Simulation summary

Formula, Space group, Theory, Remark, Result, observed
Mn2Hf3MoN3, Cmme, r2SCAN, -, largest site-resolved magnetic moment 3.00 μ_B; volume magnetization μ0M 0.00 T; spin polarization ratio at the Fermi energy (absolute value) 0.00 %; ferromagnetic stabilization energy relative to the lowest competing magnetic order -127 meV per magnetic atom, -
MnInO3, R3m, r2SCAN, the magnetic order is undecided, largest site-resolved magnetic moment 3.12 μ_B; volume magnetization μ0M 0.00 T, "MnInO3 (hexagonal manganite, P63cm): ordered moment 3.25 μB (for Mn, 1.5 K, neutron powder diffraction)"